Relaxed structures from a DFT study of Cr on Nb's site in Nb2O5 (C2/c)

They can include metastable forms and reference structures, such as a clean host or a free molecule. Learned potentials proposed many of the starting structures, and made any amorphous part.

A periodic cell (CrNb19O50, charge -1, net moment 2 μB), relaxed in DD-RSH-CAM with forces of up to 0.20 eV/Å left:
70
Lattice="6.3972 -7.3394 0.0298 -7.8231 -2.4465 5.3619 -4.9713 -7.3394 -5.4214" pbc="T T T"
Nb -0.614 -13.531 -4.077
Nb -3.518 -11.048 -4.076
O -5.328 -6.76 -4.045
Cr -3.461 -6.119 -3.851
O -1.725 -15.018 -3.381
O -1.755 -10.109 -3.396
O 2.187 -11.968 -2.793
O -4.227 -9.531 -2.81
O -0.763 -12.47 -2.615
O -7.151 -10.044 -2.634
O -0.767 -7.588 -2.606
O -3.263 -11.901 -2.049
O 3.156 -9.457 -2.013
O -3.242 -7.01 -2.034
Nb -4.201 -13.406 -1.362
Nb -1.413 -11.001 -1.409
Nb -7.824 -8.541 -1.429
Nb -4.221 -8.536 -1.357
O -6.041 -7.924 -1.376
Nb -1.449 -6.092 -1.386
O 0.358 -5.487 -1.355
O -6.022 -12.893 -1.323
Nb 2.167 -10.994 -1.342
O 0.364 -10.371 -1.345
Nb 2.155 -6.08 -1.298
O -2.515 -14.384 -0.679
O -8.819 -11.931 -0.739
O -2.441 -9.462 -0.71
O -2.445 -4.566 -0.697
O 3.965 -7.014 -0.646
O -4.906 -15.032 -0.115
O -4.924 -10.027 -0.113
O 1.483 -7.593 -0.091
O -4.922 -5.135 -0.11
O 1.455 -2.699 -0.106
O -7.843 -9.518 0.037
O -7.868 -14.441 0.062
O -1.493 -11.992 0.055
O -1.476 -7.078 0.078
O -1.479 -2.192 0.075
O -10.289 -10.161 0.58
O -3.969 -12.559 0.665
O -3.956 -7.643 0.675
O 2.398 -5.198 0.663
O -3.95 -2.761 0.67
O -6.771 -11.609 1.283
Nb -8.65 -10.994 1.263
Nb -5.01 -11.037 1.344
O -0.353 -9.173 1.342
Nb -2.171 -8.6 1.315
O -6.765 -6.725 1.307
Nb -8.592 -6.152 1.295
O -0.371 -4.293 1.344
Nb -2.165 -3.703 1.315
Nb 1.458 -8.583 1.382
Nb -4.971 -6.122 1.362
O -3.149 -10.099 2.005
O -9.529 -7.66 1.98
O -3.138 -5.215 2.005
O -5.63 -9.537 2.599
O 0.764 -7.075 2.602
O -5.612 -4.645 2.612
O -8.59 -5.139 2.75
O -2.183 -7.591 2.771
O -4.669 -2.117 3.348
O -4.659 -7.023 3.361
Nb -2.884 -10.98 4.003
O -1.082 -10.375 4.02
Nb -2.879 -6.101 4.023
Nb -5.682 -3.596 4.075

A periodic cell (CrNb19O50, charge -2, net moment 3 μB), relaxed in DD-RSH-CAM with forces of up to 0.19 eV/Å left:
70
Lattice="6.3972 -7.3394 0.0298 -7.8231 -2.4465 5.3619 -4.9713 -7.3394 -5.4214" pbc="T T T"
Nb -0.599 -13.532 -4.093
O -5.305 -6.755 -4.074
Nb -3.524 -11.091 -4.027
Cr -3.451 -6.104 -3.879
O -1.707 -15.027 -3.396
O -1.743 -10.099 -3.403
O 2.19 -11.963 -2.794
O -4.231 -9.534 -2.8
O -0.733 -12.493 -2.628
O -7.14 -10.046 -2.647
O -0.763 -7.581 -2.607
O -3.214 -11.896 -2.055
O 3.149 -9.448 -2.011
O -3.237 -7.003 -2.045
O -6.073 -12.795 -1.392
Nb -1.517 -11.063 -1.421
O 0.331 -10.403 -1.384
Nb -7.825 -8.525 -1.417
Nb -4.216 -8.529 -1.359
O -6.025 -7.926 -1.379
Nb -1.461 -6.08 -1.387
O 0.355 -5.487 -1.356
Nb 2.11 -10.979 -1.347
Nb 2.154 -6.075 -1.304
Nb -4.336 -13.613 -1.218
O -2.385 -14.348 -0.682
O -8.825 -11.92 -0.732
O -2.452 -9.456 -0.696
O 3.964 -7.014 -0.661
O -2.445 -4.57 -0.701
O -4.897 -14.93 -0.15
O -4.926 -10.018 -0.103
O 1.481 -7.599 -0.098
O -4.93 -5.133 -0.11
O 1.472 -2.699 -0.054
O -7.869 -14.432 0.044
O -7.831 -9.518 0.041
O -1.474 -11.97 0.098
O -1.477 -7.075 0.074
O -1.482 -2.189 0.076
O -10.29 -10.143 0.586
O -3.959 -12.547 0.668
O -3.956 -7.637 0.674
O 2.406 -5.217 0.657
O -3.953 -2.763 0.668
O -6.77 -11.612 1.283
Nb -8.648 -10.996 1.27
Nb -5.004 -11.037 1.345
O -0.355 -9.176 1.342
Nb -2.161 -8.605 1.305
O -6.753 -6.732 1.329
Nb -8.571 -6.151 1.288
O -0.377 -4.298 1.326
Nb -2.177 -3.693 1.308
Nb 1.458 -8.555 1.399
Nb -4.963 -6.12 1.365
O -3.147 -10.099 2.006
O -9.518 -7.652 1.967
O -3.157 -5.213 2
O -5.632 -9.535 2.594
O 0.78 -7.107 2.603
O -5.618 -4.653 2.63
O -2.181 -7.585 2.759
O -8.588 -5.143 2.755
O -4.67 -7.027 3.352
O -4.656 -2.133 3.364
Nb -2.888 -10.99 3.997
O -1.083 -10.383 4.027
Nb -2.871 -6.078 4.009
Nb -5.682 -3.613 4.104

A periodic cell (CrNb19O50, charge -3), relaxed in DD-RSH-CAM with forces of up to 0.17 eV/Å left:
70
Lattice="6.3972 -7.3394 0.0298 -7.8231 -2.4465 5.3619 -4.9713 -7.3394 -5.4214" pbc="T T T"
Nb -0.608 -13.529 -4.109
O -5.372 -6.801 -4.082
Nb -3.528 -11.084 -4.018
Cr -3.471 -6.1 -3.855
O -1.714 -15.024 -3.386
O -1.735 -10.093 -3.418
O -4.226 -9.508 -2.815
O 2.177 -11.949 -2.739
O -0.722 -12.473 -2.62
O -7.13 -10.031 -2.642
O -0.772 -7.571 -2.62
O -3.211 -11.86 -2.076
O 3.164 -9.423 -2.018
O -3.229 -7.013 -1.967
O -6.067 -12.771 -1.389
Nb -1.497 -11.069 -1.443
O 0.327 -10.356 -1.376
Nb -7.818 -8.506 -1.415
O -6.026 -7.912 -1.363
Nb -1.497 -6.074 -1.399
O 0.351 -5.492 -1.355
Nb 2.106 -10.952 -1.325
Nb -4.213 -8.532 -1.349
Nb 2.137 -6.064 -1.304
Nb -4.341 -13.616 -1.203
O -2.375 -14.334 -0.683
O -8.802 -11.93 -0.749
O -2.447 -9.442 -0.691
O 3.955 -7.003 -0.666
O -2.439 -4.552 -0.689
O -4.894 -14.93 -0.192
O -4.92 -10.009 -0.097
O 1.488 -7.6 -0.104
O -4.929 -5.107 -0.092
O 1.469 -2.693 -0.059
O -7.856 -14.43 0.042
O -7.812 -9.513 0.04
O -1.46 -11.953 0.087
O -1.453 -7.052 0.083
O -1.477 -2.175 0.075
O -10.245 -10.192 0.548
O 2.389 -5.204 0.646
O -3.951 -12.54 0.665
O -3.954 -7.62 0.685
O -3.943 -2.743 0.69
O -6.746 -11.622 1.28
Nb -8.642 -10.99 1.259
O -0.354 -9.173 1.347
Nb -2.155 -8.592 1.289
O -6.739 -6.723 1.332
Nb -8.564 -6.129 1.299
O -0.379 -4.282 1.327
Nb -2.179 -3.678 1.313
Nb -5 -11.03 1.355
Nb 1.456 -8.526 1.413
Nb -4.965 -6.103 1.379
O -3.14 -10.074 2.007
O -9.446 -7.6 1.99
O -3.142 -5.203 2.003
O -5.641 -9.528 2.588
O 0.789 -7.08 2.581
O -5.606 -4.645 2.635
O -2.172 -7.572 2.752
O -8.564 -5.094 2.758
O -4.67 -7.026 3.354
O -4.653 -2.121 3.369
Nb -2.88 -10.972 3.998
O -1.077 -10.355 4.026
Nb -2.854 -6.076 4.004
Nb -5.685 -3.599 4.118

A periodic cell (CrNb19O50, charge -3, net moment 4 μB), relaxed in DD-RSH-CAM with forces of up to 0.12 eV/Å left:
70
Lattice="6.3972 -7.3394 0.0298 -7.8231 -2.4465 5.3619 -4.9713 -7.3394 -5.4214" pbc="T T T"
Nb -0.657 -13.523 -4.097
O -5.478 -6.899 -4.055
Nb -3.533 -11.08 -4.021
Cr -3.491 -6.16 -3.907
O -1.749 -15.02 -3.362
O -1.731 -10.098 -3.42
O 2.13 -11.851 -2.772
O -4.224 -9.5 -2.813
O -0.728 -12.474 -2.598
O -7.127 -10.027 -2.637
O -0.764 -7.572 -2.621
O -3.211 -11.848 -2.077
O 3.175 -9.402 -2.015
O -3.233 -6.994 -2.004
O -6.061 -12.776 -1.387
Nb -1.498 -11.06 -1.44
O 0.319 -10.329 -1.364
Nb -7.817 -8.512 -1.407
O -6.024 -7.915 -1.353
Nb -1.478 -6.063 -1.393
Nb 2.096 -10.929 -1.327
Nb -4.206 -8.522 -1.349
Nb 2.141 -6.066 -1.312
O 0.359 -5.484 -1.344
Nb -4.339 -13.617 -1.199
O -8.787 -11.947 -0.764
O -2.38 -14.337 -0.666
O -2.453 -9.43 -0.694
O 3.943 -7.002 -0.669
O -2.437 -4.552 -0.689
O -4.918 -14.945 -0.213
O -4.91 -10.007 -0.098
O 1.483 -7.598 -0.1
O -4.925 -5.102 -0.105
O 1.47 -2.702 -0.069
O -7.856 -14.442 0.05
O -7.806 -9.519 0.044
O -1.453 -11.933 0.093
O -1.457 -7.059 0.077
O -1.475 -2.178 0.075
O -10.206 -10.245 0.52
O 2.372 -5.206 0.645
O -3.946 -12.547 0.662
O -3.946 -7.619 0.677
O -3.938 -2.733 0.71
O -6.73 -11.628 1.274
Nb -8.62 -11.008 1.265
Nb -2.152 -8.594 1.286
O -6.729 -6.72 1.323
Nb -8.551 -6.12 1.305
O -0.38 -4.278 1.33
Nb -2.185 -3.675 1.315
Nb -4.987 -11.029 1.355
O -0.356 -9.177 1.355
Nb 1.451 -8.527 1.418
Nb -4.956 -6.1 1.366
O -3.137 -10.071 2.006
O -9.401 -7.572 2.043
O -3.134 -5.206 1.999
O -5.644 -9.525 2.578
O 0.776 -7.075 2.588
O -5.596 -4.655 2.619
O -2.167 -7.577 2.751
O -8.554 -5.073 2.755
O -4.664 -7.029 3.349
O -4.654 -2.125 3.373
Nb -2.873 -10.965 4.007
O -1.062 -10.354 4.041
Nb -2.851 -6.093 4.006
Nb -5.67 -3.617 4.108

A periodic cell (CrNb19O50, charge -3, net moment 4 μB), relaxed in DD-RSH-CAM with forces of up to 0.15 eV/Å left:
70
Lattice="6.3972 -7.3394 0.0298 -7.8231 -2.4465 5.3619 -4.9713 -7.3394 -5.4214" pbc="T T T"
Nb -0.592 -13.535 -4.101
O -5.301 -6.762 -4.072
Nb -3.529 -11.091 -4.023
Cr -3.451 -6.104 -3.868
O -1.699 -15.018 -3.398
O -1.738 -10.1 -3.401
O 2.183 -11.972 -2.794
O -4.228 -9.535 -2.799
O -7.133 -10.037 -2.653
O -0.731 -12.492 -2.631
O -0.763 -7.581 -2.605
O -3.216 -11.897 -2.056
O -3.247 -7.006 -2.051
O 3.135 -9.459 -2.016
O -6.07 -12.799 -1.399
Nb -1.515 -11.069 -1.422
O 0.325 -10.407 -1.379
Nb -7.828 -8.526 -1.422
Nb -4.22 -8.525 -1.354
O -6.028 -7.92 -1.382
Nb -1.452 -6.069 -1.394
Nb 2.109 -10.989 -1.342
Nb 2.167 -6.094 -1.286
O 0.354 -5.5 -1.339
Nb -4.347 -13.616 -1.207
O -2.388 -14.352 -0.684
O -8.824 -11.917 -0.727
O -2.452 -9.464 -0.702
O 3.966 -7.005 -0.653
O -2.449 -4.564 -0.699
O -4.904 -14.936 -0.146
O -4.929 -10.019 -0.108
O 1.485 -7.598 -0.095
O -4.93 -5.134 -0.104
O 1.471 -2.698 -0.054
O -7.862 -14.427 0.044
O -7.828 -9.517 0.041
O -1.478 -11.977 0.101
O -1.484 -7.076 0.074
O -1.488 -2.192 0.068
O -10.288 -10.137 0.594
O -3.964 -12.547 0.659
O -3.96 -7.646 0.663
O 2.413 -5.211 0.665
O -3.962 -2.765 0.663
O -6.771 -11.607 1.289
Nb -8.644 -10.998 1.272
Nb -4.996 -11.032 1.35
O -0.358 -9.167 1.329
Nb -2.167 -8.587 1.288
O -6.763 -6.727 1.34
Nb -8.565 -6.163 1.285
O -0.372 -4.301 1.323
Nb -2.172 -3.678 1.292
Nb 1.451 -8.561 1.406
Nb -4.956 -6.107 1.388
O -3.166 -10.103 2.007
O -9.533 -7.665 1.973
O -3.15 -5.202 1.996
O -5.632 -9.535 2.592
O 0.778 -7.103 2.609
O -5.624 -4.65 2.629
O -2.175 -7.58 2.756
O -8.588 -5.143 2.751
O -4.64 -7.018 3.346
O -4.639 -2.122 3.357
Nb -2.887 -10.994 3.972
O -1.069 -10.389 4.026
Nb -2.885 -6.082 4.001
Nb -5.683 -3.608 4.113

A periodic cell (CrNb19O50, net moment 1 μB), relaxed in HSE06 with forces of up to 0.37 eV/Å left:
70
Lattice="6.3972 -7.3394 0.0298 -7.8231 -2.4465 5.3619 -4.9713 -7.3394 -5.4214" pbc="T T T"
Nb -0.601 -13.53 -4.07
Nb -3.52 -11.051 -4.103
O -5.231 -6.764 -4.021
Cr -3.487 -6.094 -3.957
O -1.709 -15.006 -3.401
O -1.752 -10.115 -3.397
O 2.201 -12.037 -2.808
O -4.244 -9.527 -2.844
O -0.743 -12.475 -2.615
O -7.143 -10.043 -2.622
O -0.733 -7.606 -2.573
O -3.263 -11.882 -2.077
O -3.23 -6.987 -2.107
O 3.15 -9.468 -2.028
Nb -4.168 -13.346 -1.377
Nb -1.391 -10.964 -1.404
Nb 2.189 -11.004 -1.351
O 0.382 -10.345 -1.353
Nb -7.817 -8.532 -1.424
Nb -4.217 -8.522 -1.394
O -6.037 -7.888 -1.386
Nb -1.438 -6.084 -1.392
O 0.359 -5.445 -1.364
O -6.017 -12.859 -1.325
Nb 2.163 -6.071 -1.315
O -2.506 -14.355 -0.694
O -8.846 -11.9 -0.734
O -2.441 -9.446 -0.734
O -2.447 -4.553 -0.703
O 3.97 -7.001 -0.649
O -4.935 -10.042 -0.154
O 1.462 -7.585 -0.1
O -4.939 -5.151 -0.137
O 1.445 -2.691 -0.136
O -4.926 -15.068 0.099
O -7.84 -14.442 0.071
O -1.5 -11.981 0.062
O -7.859 -9.497 0.065
O -1.481 -7.072 0.082
O -1.462 -2.181 0.084
O -3.996 -12.604 0.65
O -10.373 -10.09 0.676
O -3.959 -7.657 0.66
O 2.436 -5.209 0.674
O -3.952 -2.774 0.65
O -6.792 -11.628 1.28
Nb -8.653 -10.984 1.279
Nb -5.018 -11.036 1.32
O -0.354 -9.208 1.327
Nb -2.168 -8.603 1.319
O -6.769 -6.768 1.298
Nb -8.577 -6.164 1.282
Nb -4.965 -6.144 1.34
O -0.366 -4.33 1.333
Nb -2.159 -3.706 1.316
Nb 1.45 -8.589 1.368
O -3.159 -10.114 1.982
O -9.573 -7.699 1.955
O -3.151 -5.217 2.002
O -5.64 -9.532 2.574
O 0.742 -7.102 2.636
O -5.654 -4.623 2.571
O -8.581 -5.156 2.75
O -2.175 -7.591 2.787
O -4.66 -7.006 3.361
O -4.667 -2.107 3.363
Nb -2.874 -10.976 3.998
O -1.087 -10.323 4.016
Nb -2.866 -6.079 4.027
Nb -5.686 -3.606 4.039

A periodic cell (CrNb19O50, charge -3, net moment 4 μB), relaxed in HSE06:
70
Lattice="6.3972 -7.3394 0.0298 -7.8231 -2.4465 5.3619 -4.9713 -7.3394 -5.4214" pbc="T T T"
Nb -0.627 -13.526 -4.092
O -5.434 -6.921 -4.065
Nb -3.537 -11.094 -4.025
Cr -3.495 -6.152 -3.906
O -1.743 -15.024 -3.375
O -1.734 -10.11 -3.421
O 2.129 -11.867 -2.815
O -4.238 -9.501 -2.83
O -0.701 -12.489 -2.574
O -7.114 -10.033 -2.618
O -0.749 -7.578 -2.593
O -3.216 -11.856 -2.062
O 3.171 -9.403 -2.011
O -3.235 -6.976 -2.017
O -6.053 -12.738 -1.383
Nb -1.493 -11.064 -1.431
O 0.322 -10.304 -1.374
Nb -7.811 -8.504 -1.404
Nb -4.208 -8.515 -1.359
O -6.022 -7.878 -1.353
Nb -1.466 -6.049 -1.387
Nb 2.092 -10.94 -1.348
Nb 2.145 -6.057 -1.318
O 0.363 -5.441 -1.337
Nb -4.344 -13.619 -1.203
O -8.797 -11.929 -0.764
O -2.387 -14.323 -0.676
O -2.451 -9.423 -0.702
O 3.949 -6.99 -0.676
O -2.443 -4.539 -0.699
O -4.931 -14.963 -0.205
O -4.928 -10.017 -0.122
O 1.472 -7.608 -0.125
O -4.941 -5.114 -0.13
O 1.458 -2.707 -0.079
O -7.831 -14.427 0.073
O -1.436 -11.927 0.12
O -7.8 -9.506 0.064
O -1.446 -7.052 0.095
O -1.459 -2.173 0.093
O -10.243 -10.21 0.551
O -3.949 -12.556 0.668
O -3.946 -7.627 0.68
O 2.393 -5.222 0.659
O -3.939 -2.747 0.703
O -6.746 -11.656 1.277
Nb -8.628 -11.002 1.276
Nb -4.999 -11.037 1.346
Nb -2.146 -8.601 1.292
O -6.734 -6.761 1.325
Nb -8.556 -6.134 1.31
O -0.382 -4.319 1.328
Nb -2.182 -3.68 1.32
O -0.353 -9.212 1.354
Nb 1.451 -8.533 1.405
Nb -4.966 -6.104 1.36
O -3.147 -10.084 1.995
O -9.423 -7.605 2.028
O -3.138 -5.213 1.993
O -5.659 -9.516 2.559
O 0.761 -7.066 2.569
O -5.616 -4.642 2.605
O -2.154 -7.58 2.77
O -8.544 -5.089 2.775
O -4.657 -7.015 3.359
O -4.651 -2.113 3.38
Nb -2.869 -10.964 4.01
O -1.068 -10.314 4.036
Nb -2.841 -6.079 4.015
Nb -5.68 -3.602 4.111

A periodic cell (CrNb19O50, net moment 1 μB), relaxed in DD-RSH-CAM with forces of up to 0.37 eV/Å left:
70
Lattice="6.3972 -7.3394 0.0298 -7.8231 -2.4465 5.3619 -4.9713 -7.3394 -5.4214" pbc="T T T"
Nb -0.587 -13.528 -4.081
Nb -3.517 -11.037 -4.098
O -5.269 -6.743 -4.028
Cr -3.445 -6.148 -3.837
O -1.715 -14.998 -3.382
O -1.753 -10.1 -3.397
O 2.219 -12.056 -2.778
O -4.235 -9.523 -2.819
O -0.758 -12.456 -2.64
O -7.161 -10.034 -2.634
O -0.746 -7.593 -2.584
O -3.273 -11.885 -2.093
O -3.238 -6.999 -2.103
O 3.151 -9.481 -2.037
Nb -4.175 -13.341 -1.386
Nb -1.385 -10.972 -1.419
O 0.39 -10.38 -1.351
Nb -4.231 -8.551 -1.365
Nb -7.831 -8.545 -1.441
O -6.048 -7.93 -1.374
Nb -1.417 -6.086 -1.392
O 0.371 -5.472 -1.361
O -6.022 -12.883 -1.333
Nb 2.198 -11.013 -1.342
Nb 2.174 -6.078 -1.306
O -2.562 -14.382 -0.679
O -8.84 -11.912 -0.725
O -2.439 -9.456 -0.729
O -2.441 -4.566 -0.7
O 3.975 -7.012 -0.647
O -4.922 -10.037 -0.133
O 1.486 -7.575 -0.087
O -4.917 -5.139 -0.112
O 1.456 -2.671 -0.118
O -7.849 -14.446 0.046
O -1.513 -12.001 0.019
O -7.88 -9.509 0.04
O -4.95 -15.095 0.062
O -1.484 -7.075 0.064
O -1.477 -2.194 0.057
O -3.991 -12.579 0.637
O -3.948 -2.759 0.649
O -10.353 -10.093 0.685
O -3.956 -7.644 0.658
O 2.415 -5.183 0.652
O -6.781 -11.593 1.283
Nb -8.648 -10.977 1.275
Nb -5.01 -11.031 1.338
O -0.352 -9.165 1.327
Nb -2.171 -8.594 1.312
O -6.772 -6.723 1.288
Nb -8.592 -6.154 1.267
Nb -4.967 -6.135 1.35
O -0.368 -4.282 1.335
Nb -2.166 -3.694 1.311
Nb 1.454 -8.575 1.377
O -3.155 -10.101 1.992
O -9.556 -7.689 1.957
O -3.144 -5.204 2.005
O -5.621 -9.539 2.593
O 0.758 -7.087 2.628
O -5.633 -4.632 2.596
O -8.601 -5.144 2.719
O -2.186 -7.583 2.765
O -4.658 -7.013 3.352
O -4.674 -2.116 3.352
Nb -2.874 -10.978 3.991
O -1.083 -10.366 4.011
Nb -2.869 -6.082 4.016
Nb -5.683 -3.612 4.05

A periodic cell (CrNb19O50, net moment 3 μB), relaxed in DD-RSH-CAM with forces of up to 0.18 eV/Å left:
70
Lattice="6.3972 -7.3394 0.0298 -7.8231 -2.4465 5.3619 -4.9713 -7.3394 -5.4214" pbc="T T T"
Nb -0.629 -13.525 -4.076
Nb -3.521 -11.04 -4.065
O -5.333 -6.722 -4.015
Cr -3.52 -6.024 -3.795
O -1.727 -15.027 -3.356
O -1.732 -10.088 -3.41
O 2.164 -11.92 -2.777
O -4.223 -9.515 -2.822
O -0.782 -12.454 -2.623
O -7.171 -10.063 -2.618
O -0.748 -7.603 -2.622
O -3.269 -11.889 -2.059
O 3.178 -9.446 -1.989
O -3.258 -6.991 -2.041
Nb -4.209 -13.41 -1.368
Nb -1.419 -11.009 -1.396
Nb -7.846 -8.558 -1.424
Nb -4.217 -8.533 -1.364
Nb -1.447 -6.087 -1.396
O 0.358 -5.488 -1.369
O -6.029 -12.893 -1.338
Nb 2.16 -10.958 -1.31
O 0.355 -10.352 -1.33
O -6.068 -7.974 -1.337
Nb 2.155 -6.079 -1.315
O -2.516 -14.397 -0.687
O -8.827 -11.928 -0.735
O -2.457 -9.467 -0.715
O -2.436 -4.567 -0.689
O 3.965 -7.012 -0.637
O -4.906 -14.982 -0.095
O -4.924 -10.047 -0.124
O 1.488 -7.59 -0.094
O -4.92 -5.151 -0.132
O 1.482 -2.611 -0.064
O -7.876 -14.438 0.054
O -1.482 -12.002 0.063
O -7.986 -9.558 0.065
O -1.475 -7.09 0.063
O -1.463 -2.184 0.1
O -10.35 -10.095 0.61
O -3.937 -12.549 0.662
O -3.952 -7.667 0.652
O 2.392 -5.176 0.654
O -3.942 -2.763 0.67
O -6.705 -11.672 1.335
Nb -8.477 -11.083 1.305
Nb -4.904 -11.02 1.348
O -0.342 -9.183 1.341
Nb -2.139 -8.597 1.301
O -6.766 -6.759 1.29
Nb -8.577 -6.159 1.304
Nb -4.964 -6.163 1.316
O -0.359 -4.287 1.334
Nb -2.166 -3.709 1.319
Nb 1.464 -8.569 1.379
O -3.144 -10.109 1.994
O -9.554 -7.658 1.985
O -3.152 -5.221 1.996
O -5.654 -4.665 2.536
O -5.623 -9.537 2.587
O 0.764 -7.074 2.592
O -2.186 -7.593 2.756
O -8.578 -5.152 2.757
O -4.664 -7.02 3.344
O -4.688 -2.146 3.355
Nb -2.876 -10.987 4.025
O -1.072 -10.383 4.001
Nb -2.883 -6.106 4.01
Nb -5.689 -3.666 3.98

A periodic cell (CrNb19O50, charge +1, net moment 2 μB), relaxed in DD-RSH-CAM with forces of up to 0.21 eV/Å left:
70
Lattice="6.3972 -7.3394 0.0298 -7.8231 -2.4465 5.3619 -4.9713 -7.3394 -5.4214" pbc="T T T"
Nb -0.864 -13.434 -4.095
Nb -3.554 -10.992 -4.022
O -5.248 -6.733 -4.033
Cr -3.48 -6.012 -3.803
O -1.733 -14.998 -3.368
O -1.722 -10.107 -3.383
O 2.165 -11.924 -2.788
O -4.214 -9.513 -2.818
O -0.748 -12.506 -2.611
O -7.175 -10.044 -2.628
O -0.745 -7.608 -2.61
O -3.233 -11.896 -2.064
O 3.178 -9.451 -1.996
O -3.267 -6.986 -2.048
Nb -4.207 -13.416 -1.375
Nb -1.44 -10.961 -1.367
Nb -7.849 -8.564 -1.418
Nb -4.229 -8.513 -1.352
O -6.064 -7.95 -1.372
Nb -1.44 -6.082 -1.392
Nb 2.152 -6.1 -1.354
O 0.364 -5.483 -1.357
O -6.022 -12.896 -1.335
Nb 2.165 -10.964 -1.32
O 0.348 -10.367 -1.339
O -2.512 -14.402 -0.694
O -8.83 -11.931 -0.727
O -2.459 -9.453 -0.708
O 3.969 -7.016 -0.655
O -2.439 -4.563 -0.693
O -4.881 -14.991 -0.108
O -4.93 -10.046 -0.142
O 1.49 -7.587 -0.096
O -4.916 -5.149 -0.131
O 1.492 -2.627 -0.049
O -7.847 -14.453 0.059
O -1.484 -11.995 0.063
O -7.974 -9.558 0.069
O -1.482 -7.085 0.068
O -1.463 -2.186 0.104
O -3.933 -12.554 0.648
O -10.337 -10.09 0.621
O -3.957 -7.669 0.643
O 2.447 -5.203 0.707
O -3.948 -2.763 0.673
O -6.7 -11.672 1.338
Nb -8.46 -11.09 1.318
Nb -4.886 -11.027 1.326
O -0.358 -9.196 1.323
Nb -2.155 -8.574 1.31
O -6.756 -6.761 1.285
Nb -8.563 -6.158 1.3
Nb -4.963 -6.155 1.321
Nb -2.182 -3.704 1.317
Nb 1.432 -8.586 1.366
O -0.356 -4.28 1.354
O -3.156 -10.103 1.981
O -9.542 -7.658 1.986
O -3.154 -5.216 2.004
O -5.659 -4.664 2.542
O -5.64 -9.535 2.553
O 0.764 -7.077 2.583
O -2.183 -7.59 2.771
O -8.571 -5.146 2.751
O -4.691 -2.139 3.343
O -4.666 -7.026 3.356
Nb -2.88 -11 4.025
O -1.072 -10.386 4.034
Nb -2.88 -6.103 4.019
Nb -5.683 -3.657 3.985
